Calculated properties

Crystal & Symmetry & Case & Method & Atomic volume [Å³ per atom] & expt. \\
\hline
Pd2 Sn1 Y1 & Fm$\bar{3}$m & external pressure of 2.5 GPa & HSEsol & 18 & Pd2 Sn1 Y1 (Fm-3m) at ambient pressure: volume 18.96 Å³/atom (diffraction) \\
Ca1 Rh2 Y1 & Cmmm & - & HSE06 & 20 & - \\
C4 Ta1 Ti3 & Pm$\bar{3}$m & - & r2SCAN-L & 10 & - \\
Li1 Na2 Rb1 S1 Se1 & Imm2 & - & PBEsol & 26 & - \\
Ga1 Nb2 Pb1 Sb2 & P$\bar{4}$m2 & - & PBEsol & 20 & - \\
Ga2 In3 Sb3 Te3 & Pmm2 & - & PET-OMat-S (machine-learned potential) & 36 & - \\
Ag4 Au1 Sn1 & C2 & uniaxial [001] strain of -1.2% & r2SCAN & 18 & - \\
C1 Mo1 N1 Nb1 & P2$_{1}$/m & - & PET-OMat-S (machine-learned potential) & 11 & - \\